First-principles data

According to HSE06, rhombohedral Bi$_{2}$(SeO$_{4}$)$_{3}$ (R$\bar{3}$, No. 148) has a calculated minimum direct band gap of 4.86 eV and a calculated E$_{gap}$ with SO coupling of 4.16 eV.
According to HSE06, rhombohedral GaSbO$_{3}$ (R$\bar{3}$, No. 148) has a calculated minimum direct band gap of 4.42 eV and a calculated E$_{gap}$ with SO coupling of 4.06 eV.
At the HSE06 level, spinel MnCr2S4 (Fd-3m) shows a calculated minimum direct band gap of 2.58 eV.
In the lab, Li2O2 (P63/mmc) shows an optical gap of 3.0 eV (powder, 295 K, UV/Vis diffuse reflectance) and a density of 2.26 g/cm³. According to HSE06, Föppl-structure Li$_{2}$O$_{2}$ has a calculated minimum direct band gap of 4.69 eV, a ρ$_{calc}$ of 2.38 g/cm³ and an energy relative to competing phases of -5 meV/atom.
At the HSE06 level, TiTa2O7 (C2/c) shows a calculated minimum direct band gap of 3.93 eV.
According to HSE06, tetragonal CuAuGa$_{2}$S$_{4}$ (copper gold gallium sulfide) (I$\bar{4}$, No. 82) has a calculated minimum direct band gap of 1.63 eV and a calculated E$_{gap}$ with SO coupling of 1.58 eV.
According to HSE06, Cd4TeS3 (R3m) has a calculated minimum direct band gap of 0.67 eV and a calculated E$_{gap}$ with SO coupling of 0.36 eV.
According to r²SCAN+rVV10, orthorhombic KIn(CO$_{3}$)(OH)$_{2}$ (Cmcm, No. 63) has a calculated minimum direct band gap of 3.96 eV.
At the HSE06 level, triclinic Zn$_{2}$PtO$_{4}$ (zinc platinum oxide) (P1, No. 1) shows a calculated minimum direct band gap of 2.73 eV and a calculated E$_{gap}$ with SO coupling of 2.79 eV.
At the HSE06 level, monoclinic BiAsS$_{4}$ (P2$_{1}$, No. 4) shows a calculated minimum direct band gap of 2.56 eV and a calculated E$_{gap}$ with SO coupling of 1.84 eV.
According to HSE06, Rb2MoS4 (Pnma) has a calculated minimum direct band gap of 2.29 eV and a calculated E$_{gap}$ with SO coupling of 2.29 eV.
At the r2SCAN level, monoclinic CsB$_{4}$C$_{2}$N$_{3}$ (C2/c, No. 15) shows a calculated minimum direct band gap of 1.92 eV.
At the HSE06 level, KAsO3 (P-1) shows a calculated minimum direct band gap of 5.34 eV and a calculated E$_{gap}$ with SO coupling of 5.34 eV.
At the r²SCAN+U level, orthorhombic BaFeSi$_{3}$O$_{9}$ (Ama2, No. 40) shows a calculated minimum direct band gap of 0.55 eV.
At the HSE06 level, tetragonal NaCuSe (sodium copper selenide) (P4/nmm, No. 129) shows a calculated minimum direct band gap of 1.22 eV.
At the HSE06 level, tetragonal PbTiO$_{3}$ shows a calculated minimum direct band gap of 3.98 eV.
At the HSE06 level, monoclinic AlHI$_{2}$ (P2$_{1}$, No. 4) shows a calculated minimum direct band gap of 3.66 eV and a calculated E$_{gap}$ with SO coupling of 3.47 eV.
At the HSE06 level, langbeinite-type Rb$_{2}$Mg$_{2}$W$_{3}$O$_{12}$ shows a calculated minimum direct band gap of 6.07 eV and a calculated E$_{gap}$ with SO coupling of 6.04 eV.
According to HSE06, tetragonal Na$_{2}$Si$_{9}$P$_{2}$ (P$\bar{4}$m2, No. 115) has a calculated minimum direct band gap of 0.33 eV.
According to HSE06, LiCa3AlAs2S2 (R3m) has a calculated minimum direct band gap of 1.46 eV.
In the lab, Bi2O3 (β, tetragonal, P-421c) shows a band gap of 2.58 eV. According to HSE06, cubic Bi$_{2}$O$_{3}$ (bismuth oxide) (Fd$\bar{3}$m, No. 227) has a calculated minimum direct band gap of 4.11 eV.
According to HSE06, Cs2AgI3 (Pnma) has a calculated minimum direct band gap of 3.83 eV and a calculated E$_{gap}$ with SO coupling of 3.56 eV.
As measured, CaO (NaCl type, Fm-3m) has a smallest direct gap of 6.88 eV (single crystal, 2 K, direct gap at X point). At the HSE06 level, CaO (P63/mmc) shows a calculated minimum direct band gap of 5.53 eV.
According to HSE06, monoclinic Rb$_{2}$Bi$_{4}$O$_{11}$ (rubidium bismuth oxide) (C2/m, No. 12) has a calculated minimum direct band gap of 1.73 eV.